First-principles data

(001)-oriented VCr2O6 surface in P42/mnm, #136, film thickness 4.3 Å by RPBE → theoretical E_gap 0.00 eV
ordered InP0.5As0.5 in Pmn21, #31 by PBEsol → Θ_D (elastic) 258.3 K
La2ScAlO6 in R-3, #148 by PBE → unit-cell edge length a 5.615 Å, unit-cell parameter c 13.53 Å
SnSSe in P21/m, #11, atomically thin sheet, 1 ML by LDA → ionization potential 6.37 eV
AgBiCrMoO8 in I-4, #82 by PBE → atomic volume 13.5 Å³ per atom
(010)-oriented ordered Zr0.5Ti0.5Si2 surface in Amm2, #38, film thickness 3.6 Å by PBEsol → vacuum work function 4.37 eV
PtNiAl3 in P3m1, (11-20) surface, 8.3 Å film by PBE → average nearest-neighbor distance ⟨d_NN⟩ 2.469 Å, slab thickness between the outermost nuclei 6.309 Å, smallest interatomic separation 2.410 Å
monoclinic ZrO2 in P21/c, (001) surface, 10.4 Å film by PBEsol → EA 3.50 eV; vs observed: ZrO2 (phase not stated): electron affinity = 2.5 eV
oP10-chromium tetraboride by PET-OMat-S (machine-learned potential) → atomic volume 7.4 Å³ per atom; vs observed: CrB4 (Immm): volume = 7.45 Å³/atom (diffraction)
TiCoSi in P-62m, #189, substitutional As impurity at the Si site (next to 3 Co and 6 Ti), As doping level: 11.1% by PBE → near-Fermi-level density of states (DOS, window half-width ≈ 0.4 eV) 0.774 states/eV per atom
(110)-oriented RhCo4 surface in I4/m, #87, film thickness 11.9 Å by r2SCAN (remark: doubtful: it includes the strain energy of another functional's geometry) → surface energy σ 2.56 J m⁻²
MgGeSSe in R3m, #160, neutral Ge vacancy, supercell size: 28 atoms, reference: pure elements by PBEsol (remark: doubtful: it includes the strain energy of another functional's geometry) → energy of formation 0.98 eV
Sn4S5Se3 in Pm, neutral Se-on-Sn antisite (site 3 of 4), 24-atom cell by PBE+D3 → theoretical largest gap near E_F 0.671 eV, theoretical occupied-unoccupied gap 0.671 eV; vs observed: undoped SnS1.25Se0.75 (alloy, P-3m1): optical gap = 1.71 eV (300 K, piezoreflectance)
VSiC2 in P3m1, #156, substitutional Ga impurity at the Si site (site 2 of 2), substitution level 1/8 by r2SCAN (remark: doubtful: the average over energy may be far from the value at the Fermi level itself, and can even change the other way) → near-Fermi-level density of states (DOS, window half-width ≈ 0.4 eV) 0.366 states/eV per atom
MgO (magnesium monoxide) in Fm-3m, #225, neutral Mg vacancy, magnesium-rich, 54 atoms/cell by MACE-MPA-0 (machine-learned potential) → energy of formation 5.12 eV
Ta2Si in I4/mcm, Nb substituting for Ta, 1 in 16 by PBE → near-Fermi-level density of states (DOS, window half-width ≈ 0.4 eV) 0.606 states/eV per atom
PdNiGe2 in P21/m, #11 by MACE-MPA-0 (machine-learned potential) → atomic volume 15.1 Å³ per atom
(100)-oriented HfSnO4 surface in P21/m, #11, film thickness 11.3 Å by PBEsol → ionization potential 7.04 eV
ordered Rb0.5K1.5HgO2 in Amm2, #38 by PBE+D3(BJ) → theoretical E_gap 2.19 eV
LaScNb2O8 in I-4, #82, neutral native O interstitial, 24 atoms/cell by r2SCAN → net μ_spin per cell 2 Bohr magnetons, maximum spin magnetic moment on a single atom 0.568 Bohr magnetons
2H-carborundum, neutral Si on the C site, carbon-rich, 36 atoms/cell by PBE+D3(BJ) (remark: doubtful: it includes the strain energy of another functional's geometry) → energy of formation 4.53 eV
ordered Sn0.5Ge0.5S in Pmc21, #26, atomically thin sheet, N = 2 layers by rev-vdW-DF2 (remark: doubtful) → ionization potential 4.38 eV
Mg6TeSeO12 in R-3, #148 by rSCAN (remark: doubtful: it includes the strain energy of another functional's geometry) → mixing energy relative to Mg3TeO6 and Mg3SeO6 in the R-3 structure 9.204 meV per atom
ordered SnSTe0.5Se0.5 in P3m1, #156, neutral Sn on the Te site (site 2 of 2), 36 atoms/cell by PBE+D3(BJ) → near-Fermi-level density of states (DOS, window half-width ≈ 0.4 eV) 0.291 states/eV per atom